compound & space group & case & method & remark & result & experiment \\
\hline
Cd2HgC3N6 & C2/m & - & DFT (PBEsol) & - & computed band gap 1.30 eV & - \\
Mg2PbZnS4 & P3m1 & - & PBEsol+D3(BJ) & doubtful & hole mass (harmonic mean over directions) 1.549 m_e & - \\
Ge2SnSSe2 & Imm2 & - & PET-OMat-S (machine-learned potential) & without LO-TO splitting & highest zone-center phonon frequency 212 cm-1 & - \\
FePt6Pd & P4/mmm & - & MACE-MPA-0 (machine-learned potential) & - & volume 15.2 Å³/atom & - \\
ScNi4Li & F-43m & - & r2SCAN meta-GGA & - & formation energy -0.32 eV/atom & - \\
TiAlSe3 & Pnma & - & SevenNet-0 (machine-learned potential) & - & volume 20.4 Å³/atom & - \\
ScAu2Ga7 & I4/mmm & - & AM05 & doubtful: it includes the strain energy of another functional's geometry & formation energy -0.30 eV/atom & - \\
ordered SnSe0.5Te0.5 & Cm & - & rev-vdW-DF2 & - & shear modulus (Hill average) 16.81 GPa; Young's modulus (Hill average) 42.12 GPa; Poisson's ratio (Hill average) 0.252; longitudinal speed of sound in a polycrystal 2.870 km/s; transverse speed of sound in a polycrystal 1.652 km/s & - \\
Ca3Cr2O7 & I4/mmm & - & HSE06 hybrid DFT & not the ground state; doubtful: it includes the strain energy of another functional's geometry & formation energy -2.49 eV/atom & - \\
LaZnSi & P-6m2 & - & WC & - & formation energy -0.66 eV/atom & - \\
Sc2OsNi & P4/mmm & - & DFT (PBEsol) & - & elastic constant C33 234.2 GPa; elastic constant C44 60.53 GPa; Poisson's ratio (Hill average) 0.293; longitudinal speed of sound in a polycrystal 5.135 km/s; transverse speed of sound in a polycrystal 2.779 km/s; elastic Debye temperature 369.0 K & - \\
alpha-lead monoxide & - & under uniaxial strain of +2% in the [110] direction, other dimensions fixed & HSE06 hybrid DFT & - & computed band gap 2.05 eV & unstrained PbO (tetragonal alpha-PbO, P4/nmm): band gap = 1.9 eV (optical measurement) \\
PtCoAl & P63/mmc & - & MACE-MPA-0 (machine-learned potential) & - & bulk modulus 218 GPa & - \\
CH4 (methane) & I-43m & at p = 0.5 GPa & rVV10 & doubtful: two programs disagree under rVV10 & hole mass (harmonic mean over directions) 1.715 m_e & - \\
Hf3TaAu8 & Immm & - & HSE06 hybrid DFT & doubtful: it includes the strain energy of another functional's geometry & formation energy -0.36 eV/atom & - \\
FePdS2 & P-6m2 & -3% [0001] uniaxial strain & HSE06 hybrid DFT & - & computed band gap 0.00 eV & - \\